Computed values

SrMgS2 (R-3m); MACE-MPA-0 (machine-learned potential); elastic stiffness coefficient c44 36.47 GPa; Poisson's ratio (Voigt–Reuss–Hill average) 0.261; longitudinal wave speed cL in a polycrystal 5.584 km s⁻¹; S-wave velocity of the polycrystalline material 3.176 km s⁻¹; Debye characteristic temperature from elastic data 372.1 K
CaHfO2 (R3m); MACE-MPA-0 (machine-learned potential); elastic stiffness coefficient c44 21.49 GPa; Poisson's ratio (Voigt–Reuss–Hill average) 0.383; longitudinal wave speed cL in a polycrystal 3.921 km s⁻¹; S-wave velocity of the polycrystalline material 1.710 km s⁻¹; Debye characteristic temperature from elastic data 224.6 K
WC-type MoP; SevenNet-0 (machine-learned potential); elastic stiffness coefficient c44 102.7 GPa; Poisson's ratio (Voigt–Reuss–Hill average) 0.364; longitudinal wave speed cL in a polycrystal 6.726 km s⁻¹; S-wave velocity of the polycrystalline material 3.106 km s⁻¹; Debye characteristic temperature from elastic data 426.2 K [measured: Debye temperature 573 K (hexagonal WC-type, single crystal, calorimetric, specific heat)]
In3SbPAs (P3m1); PET-OMAD-S+D3(BJ) (machine-learned potential); elastic stiffness coefficient c44 18.74 GPa; Poisson's ratio (Voigt–Reuss–Hill average) 0.325; Vickers hardness (empirical model) 3.303 GPa; longitudinal wave speed cL in a polycrystal 3.883 km s⁻¹; S-wave velocity of the polycrystalline material 1.977 km s⁻¹; Debye characteristic temperature from elastic data 216.4 K
θ-TaN (No. 187); PET-OMat-S (machine-learned potential); elastic stiffness coefficient c44 182.0 GPa; Poisson's ratio (Voigt–Reuss–Hill average) 0.237; longitudinal wave speed cL in a polycrystal 6.536 km s⁻¹; S-wave velocity of the polycrystalline material 3.838 km s⁻¹; Debye characteristic temperature from elastic data 570.2 K
CuAu-type GaInAs2; PET-OMAD-S+D3(BJ) (machine-learned potential); elastic stiffness coefficient c44 38.48 GPa; Poisson's ratio (Voigt–Reuss–Hill average) 0.303; Vickers hardness (empirical model) 4.322 GPa; longitudinal wave speed cL in a polycrystal 4.236 km s⁻¹; S-wave velocity of the polycrystalline material 2.253 km s⁻¹; Debye characteristic temperature from elastic data 257.6 K
In6P5As (P3m1); GFN1-xTB (tight binding); elastic stiffness coefficient c44 18.09 GPa
NiCo4Fe (No. 156); EAM (force field); elastic stiffness coefficient c44 54.50 GPa; Poisson's ratio (Voigt–Reuss–Hill average) 0.344; longitudinal wave speed cL in a polycrystal 5.341 km s⁻¹; S-wave velocity of the polycrystalline material 2.607 km s⁻¹; Debye characteristic temperature from elastic data 390.2 K
Mg4Sn2SiGeO12 (R3); MACE-MPA-0 (machine-learned potential); elastic stiffness coefficient c44 102.7 GPa; Poisson's ratio (Voigt–Reuss–Hill average) 0.263; longitudinal wave speed cL in a polycrystal 7.967 km s⁻¹; S-wave velocity of the polycrystalline material 4.515 km s⁻¹; Debye characteristic temperature from elastic data 685.0 K
alpha-Al2O3 (No. 167); rigid-ion Morse (force field); elastic stiffness coefficient c44 113.8 GPa [measured: C44 147.4 GPa (sapphire, single crystal, 293 K, synthetic, ultrasonic)]
Mo2HfN3 (No. 164); PET-OMAD-S (machine-learned potential); elastic stiffness coefficient c44 162.7 GPa; Poisson's ratio (Voigt–Reuss–Hill average) 0.339; longitudinal wave speed cL in a polycrystal 6.547 km s⁻¹; S-wave velocity of the polycrystalline material 3.234 km s⁻¹; Debye characteristic temperature from elastic data 495.7 K
Pb2CGe (No. 160); PET-MAD-S 1.6 (machine-learned potential); elastic stiffness coefficient c44 23.19 GPa
CoMgO2 (No. 166); rigid-ion Morse (force field); elastic stiffness coefficient c44 92.55 GPa
Ga3InTe4 (No. 156); rVV10; elastic stiffness coefficient c44 10.21 GPa; Poisson's ratio (Voigt–Reuss–Hill average) 0.262
BaZn (Pm-3m); DFT (PBE); elastic stiffness coefficient c44 16.47 GPa; direction-averaged Drude plasma frequency 4.732 eV; ρ × λ (directional average) 14.23 10⁻¹⁶ Ω m²; Poisson's ratio (Voigt–Reuss–Hill average) 0.195; longitudinal wave speed cL in a polycrystal 2.919 km s⁻¹; S-wave velocity of the polycrystalline material 1.797 km s⁻¹
Ti2GaCuO6 (No. 146); SevenNet-0 (machine-learned potential); elastic stiffness coefficient c44 36.16 GPa; Poisson's ratio (Voigt–Reuss–Hill average) 0.357; longitudinal wave speed cL in a polycrystal 6.742 km s⁻¹; S-wave velocity of the polycrystalline material 3.181 km s⁻¹; Debye characteristic temperature from elastic data 485.7 K
SrMnIn2 (I4/mmm); MACE-MPA-0 (machine-learned potential) (remark: not the ground state); elastic stiffness coefficient c44 23.86 GPa; Poisson's ratio (Voigt–Reuss–Hill average) 0.273; longitudinal wave speed cL in a polycrystal 3.073 km s⁻¹; S-wave velocity of the polycrystalline material 1.716 km s⁻¹; Debye characteristic temperature from elastic data 190.2 K
Al10TaW (No. 149); PET-OMat-S (machine-learned potential); elastic stiffness coefficient c44 104.0 GPa
SiC (No. 156); SevenNet-l3i5 (machine-learned potential); elastic stiffness coefficient c44 16.21 GPa; Poisson's ratio (Voigt–Reuss–Hill average) 0.377 [measured: SiC (α, P63mc): Poisson's ratio 0.16 (ceramic, 1% voids, 3.177 g/cm3)]
HfSiC2 (No. 160); PET-OMat-S (machine-learned potential); elastic stiffness coefficient c44 21.76 GPa; Poisson's ratio (Voigt–Reuss–Hill average) 0.347; longitudinal wave speed cL in a polycrystal 5.681 km s⁻¹; S-wave velocity of the polycrystalline material 2.751 km s⁻¹; Debye characteristic temperature from elastic data 387.9 K
NbTaC (P3m1); SevenNet-l3i5 (machine-learned potential); elastic stiffness coefficient c44 75.73 GPa; Poisson's ratio (Voigt–Reuss–Hill average) 0.332; longitudinal wave speed cL in a polycrystal 5.638 km s⁻¹; S-wave velocity of the polycrystalline material 2.830 km s⁻¹; Debye characteristic temperature from elastic data 390.3 K
Ga2S3 (No. 164); PBE+D3(BJ); elastic stiffness coefficient c44 8.63 GPa
Co2PBi (No. 187); PET-OMat-S (machine-learned potential); elastic stiffness coefficient c44 3.44 GPa; Poisson's ratio (Voigt–Reuss–Hill average) 0.441
Pd (No. 225); DFT (PBEsol); elastic stiffness coefficient c44 78.24 GPa; Poisson's ratio (Voigt–Reuss–Hill average) 0.381; longitudinal wave speed cL in a polycrystal 4.800 km s⁻¹; S-wave velocity of the polycrystalline material 2.103 km s⁻¹; Debye characteristic temperature from elastic data 289.3 K [measured: C44 71.2 GPa (single crystal), Poisson's ratio 0.39 (fcc), longitudinal speed of sound 4.54 km/s (fcc, 293 K), transverse speed of sound 1932 m/s (polycrystal, 293 K), Debye temperature 278.3 K (polycrystal, calorimetric, Heat capacity at 1.4-4.2 K)]
Al8BSi5 (R-3m); PET-OMat-S (machine-learned potential); elastic stiffness coefficient c44 5.75 GPa; Poisson's ratio (Voigt–Reuss–Hill average) 0.425; longitudinal wave speed cL in a polycrystal 6.096 km s⁻¹; S-wave velocity of the polycrystalline material 2.205 km s⁻¹; Debye characteristic temperature from elastic data 274.7 K
Cd3Pd (No. 221), lattice fixed to that of ZrCd3; DFT (PBE); elastic stiffness coefficient c44 18.35 GPa; Poisson's ratio (Voigt–Reuss–Hill average) 0.356; longitudinal wave speed cL in a polycrystal 2.587 km s⁻¹; S-wave velocity of the polycrystalline material 1.224 km s⁻¹; Debye characteristic temperature from elastic data 146.7 K
Co6MoTi (No. 123); EAM (force field); elastic stiffness coefficient c44 94.51 GPa; Poisson's ratio (Voigt–Reuss–Hill average) 0.360; longitudinal wave speed cL in a polycrystal 5.099 km s⁻¹; S-wave velocity of the polycrystalline material 2.387 km s⁻¹; Debye characteristic temperature from elastic data 345.0 K
Hg3SSe2 (I-4m2); Stillinger-Weber (force field); elastic stiffness coefficient c44 24.66 GPa; Poisson's ratio (Voigt–Reuss–Hill average) 0.339; longitudinal wave speed cL in a polycrystal 3.218 km s⁻¹; S-wave velocity of the polycrystalline material 1.587 km s⁻¹; Debye characteristic temperature from elastic data 176.7 K
Cd3SSeTe (No. 156); PBE+D3; elastic stiffness coefficient c44 10.41 GPa; Poisson's ratio (Voigt–Reuss–Hill average) 0.381; longitudinal wave speed cL in a polycrystal 3.458 km s⁻¹; S-wave velocity of the polycrystalline material 1.514 km s⁻¹; Debye characteristic temperature from elastic data 164.8 K
Cd4MgO5 (No. 160); DFT-LDA; elastic stiffness coefficient c44 14.34 GPa
FeW3B8 (No. 156); SevenNet-l3i5 (machine-learned potential); elastic stiffness coefficient c44 84.20 GPa
Sn2LaTaO6 (R-3); MACE-MPA-0+D3(BJ) (machine-learned potential); elastic stiffness coefficient c44 40.42 GPa